First-principles data

- InSn (space group #12), (010) facet, thickness t = 8.2 Å: DFT (PBEsol) average distance from each atom to its closest neighbor 3.172 Å, film thickness measured between the outermost atomic centers 6.438 Å, minimum atomic pair distance r_min 3.048 Å
- ordered Sc₀.₅Ga₀.₅N (space group #156), (112̄0) facet, thickness t = 8.5 Å: vdW-DF-C09 ionisation energy 4.27 eV
- V (space group Im-3m): DFT (PBE) DOS within ~0.2 eV of E_F 1.795 states/eV per atom, Fermi velocity averaged over the Fermi surface 3.904 10⁵ m/s
- ordered YSc₀.₅Ga₀.₅N₂ (space group #8), (010) facet, thickness t = 6.5 Å: DFT (PBEsol) theoretical bandgap 1.18 eV
- CoSi₂, (111) thin film, around 9 Å in thickness: DFT (PBE) E_vac − E_F 5.14 eV
- InGaS2Te (space group Imm2), (010) surface, 15.0 Å film: HSE06 hybrid DFT CBM depth below vacuum 3.03 eV
- KAsF₆ (space group #148): PET-MAD-S 1.6+D3(BJ) (machine-learned potential) ΔE_f -2.69 eV per atom
- MgCu (space group #99), neutral V_Cu (13-fold site), 24-atom host supercell: DFT (PBEsol) DOS within ~0.4 eV of E_F 0.338 states/eV per atom
- CuAlSSe (space group Cm), neutral Se-on-S antisite, under -2.25% of biaxial strain in the (11-20) plane (on the ordered crystal's own axes), 36-atom cell: DFT (PBE) theoretical electronic gap between occupied and empty levels 0.026 eV
- SiSeS (space group I212121): DFT (PBEsol) average distance from Se to its 2 nearest neighbors 2.285 Å
- GeSi4 (space group C2/m): DFT-LDA (remark: doubtful: it includes the strain energy of another functional's geometry) ΔE_f 0.02 eV per atom
- ordered AlP₀.₅As₀.₅ (space group #115), Ti_Al (next to 4 P), substituted fraction x = 1/16: DFT (PBE) substitution energy E_sub 0.91 eV
- TiPtNiAl₃ (space group #38), (010) facet, thickness t = 5.8 Å: DFT (PBEsol) DOS within ~0.2 eV of E_F 0.622 states/eV per atom
- ordered Ge₀.₅Si₂.₅N₄ (space group #82), neutral Nᵢ, 28-atom host supercell: DFT (PBE) total spin magnetic moment of the cell 1 μ_B, largest local spin magnetic moment μ_spin 0.188 μ_B
- ScTaO4 (space group P-1): HSE06 hybrid DFT theoretical direct band gap 5.134 eV
- Sr2CdHg (space group Fm-3m): SCAN DOS within ~0.4 eV of E_F 0.651 states/eV per atom
- ordered Mg₀.₅Zn₀.₅Te (space group #156), neutral V_Te (next to 3 Mg and 1 Zn), 36-atom host supercell: DFT (PBEsol) average nearest-neighbor outward relaxation at the defect site -0.271 Å, maximum displacement of a host atom from its unrelaxed position 0.610 Å
- Cu₃TaSe₃S (space group #160): DFT-LDA (remark: doubtful: it includes the strain energy of another functional's geometry) ΔE_f -0.43 eV per atom
- Pb₃CdTe₄ (space group #12), (100) facet, thickness t = 21.9 Å: r2SCAN meta-GGA theoretical bandgap 0.80 eV
- ordered TiSe₀.₅S₀.₅ (space group #44), (100) facet, thickness t = 8.2 Å: DFT (PBEsol) average distance from each atom to its closest neighbor 2.456 Å, film thickness measured between the outermost atomic centers 7.318 Å, minimum atomic pair distance r_min 2.396 Å
- Si₃CGe₂ (space group #119), (100) facet, thickness t = 3.6 Å: DFT (PBEsol) average distance from each atom to its closest neighbor 2.087 Å, film thickness measured between the outermost atomic centers 5.745 Å, minimum atomic pair distance r_min 1.806 Å
- gamma-GaSe (space group R3m), under +2% of biaxial strain in the (0001) plane: HSE06@PBE theoretical widest band gap in the vicinity of the Fermi level 0.943 eV, theoretical electronic gap between occupied and empty levels 0.943 eV; vs observed: unstrained GaSe (R3m): band gap = 2.0 eV
- IrCo (space group #194), (101̄0) facet, thickness t = 4.6 Å: DFT (PBE) (remark: not the ground state) E_surf 2.23 J m⁻²
- PbZrS₂F₂, ultrathin sheet: DFT (PBEsol) (remark: doubtful) CBM depth below vacuum 4.75 eV
- PdSe2 (space group Pa-3), (001) surface, 6.1 Å film: RPBE (remark: doubtful: it includes the strain energy of another functional's geometry) E_surf -0.20 J m⁻²
- InGaSe2 (space group R3m), sheet, 2 layers: HSE06@PBE (remark: doubtful) ionisation energy 6.08 eV
- ordered KBr₀.₂₅Cl₀.₇₅ (space group #221): PET-MAD-S 1.6 (machine-learned potential) ΔE_mix vs. Fm3̄m KCl and Fm3̄m KBr 9.047 meV atom⁻¹
- CoAl₃ (space group #221): DFT (PBEsol) DOS within ~0.2 eV of E_F 0.374 states/eV per atom
- CaCN₂ (space group #166), neutral V_C, 52-atom host supercell: r2SCAN meta-GGA average nearest-neighbor outward relaxation at the defect site -0.587 Å, maximum displacement of a host atom from its unrelaxed position 0.587 Å
- CrMnAlSb (space group #4): DFT (PBEsol) magnetic moment 0.76 μB/atom
- CaMnSi (space group #129): DFT-LDA DOS within ~0.2 eV of E_F 0.763 states/eV per atom, spin polarisation near the Fermi level 2.46 %, largest local spin magnetic moment μ_spin 1.850 μ_B; vs observed: ordered moment = 3.27 μB (powder, for Mn, neutron diffraction)
- hexagonal ZnSe, (112̄0) facet, thickness t = 11.9 Å: HSE06+D3(BJ) ionisation energy 6.38 eV; vs observed: ZnSe (F-43m): ionisation energy = 6.82 eV (vacuum-cleaved surface)